Al2SbP [P-4m2]; PET-OMAD-S (machine-learned potential); VRH shear modulus G: 33.40 GPa; VRH-averaged elastic modulus E: 85.55 GPa; ω_max(Γ) of the simulation cell: 385.1 1/cm; mixing energy relative to AlSb and AlP in the F-43m structure: 58.87 meV atom⁻¹; Poisson's ratio (Hill): 0.281; speed of sound (longitudinal, polycrystalline): 5.584 km/s
In [I4/mmm], at 1 GPa; GGA-PBEsol; volume: 25 Å3/atom; vs measured: In (I4/mmm) at ambient pressure: volume 26.14 Å³/atom (diffraction)
α-elemental gallium; r²SCAN; volume: 19 Å3/atom; vs measured: volume 19.47 Å³/atom (diffraction)
rutile ruthenia, under 6 GPa; GGA-PBEsol; volume: 10 Å3/atom; vs measured: RuO2 (P42/mnm) at ambient pressure: volume 10.46 Å³/atom (diffraction)
tetragonal Ti2NbCN2 [I4/mmm]; GGA-PBEsol; compression modulus: 304 GPa
cubic Hf3SiN4 [Pm-3m]; PET-OMat-S (machine-learned potential); VRH shear modulus G: 92.65 GPa; VRH-averaged elastic modulus E: 243.8 GPa; elastic tensor component C11: 463.2 GPa; elastic tensor component C12: 98.88 GPa; elastic tensor component C44: 56.80 GPa; Poisson's ratio (Hill): 0.316
zincblende boron monophosphide [F-43m], (001)-plane biaxial strain: -3%; PET-OMat-S (machine-learned potential); volume: 11 Å3/atom; vs measured: unstrained BP (F-43m): volume 11.77 Å³/atom (diffraction)
hexagonal ordered Hf0.5Ti0.5N [P-6m2]; GGA-PBEsol; density ρ: 10.16 g/cc; mean nearest-neighbor separation: 2.168 angstrom; cell parameter a: 3.031 angstrom; c-axis lattice parameter: 5.226 angstrom; average distance from the Ti site to its 6 nearest neighbors: 2.152 angstrom
tetragonal boron arsenate (BAsO4) [I-4], with the lattice vectors of BPO4; DFT-LDA (remark: doubtful); orientationally averaged effective hole mass (harmonic average): 2.239 m₀
rhombohedral ZrTiSi [R3m]; DFT-LDA; volume: 19 Å3/atom
orthorhombic B3PN2 [Imm2]; GFN1-xTB (tight binding); speed of sound (longitudinal, polycrystalline): 13.35 km/s; transverse acoustic velocity vT in polycrystalline form: 8.418 km/s; elastic-constant Debye temperature TD: 1392 K
InGaAsP3 [P3m1]; PET-OMAD-S (machine-learned potential); formation energy per atom: 0.0 eV atom⁻¹
rhombohedral ordered In0.5Ga0.5N [R3m], ε_[0001] = +1.5%, uniaxial; PBE+SOC; theoretical smallest direct gap: 0.151 eV; vs measured: In0.5Ga0.5N (alloy, wurtzite, P63mc): band gap 1.75 eV (film, 295 K, optical absorption)
rocksalt calcium monosulfide, (111)-plane biaxial strain: -1.6%; GGA-PBEsol (remark: without LO-TO splitting); highest phonon wavenumber at q = 0 (without LO–TO splitting): 243 1/cm; vs measured: unstrained CaS (Fm-3m): highest zone-centre phonon 232 cm⁻¹ (infrared spectroscopy)
trigonal TaWN [P3m1]; GGA-PBEsol; compression modulus: 316 GPa
rock-salt ScS [Fm-3m], +0.8% uniaxial strain along [001]; PET-MAD-S 1.6 (machine-learned potential); volume: 18 Å3/atom; vs measured: unstrained ScS (Fm-3m): volume 17.23 Å³/atom (diffraction)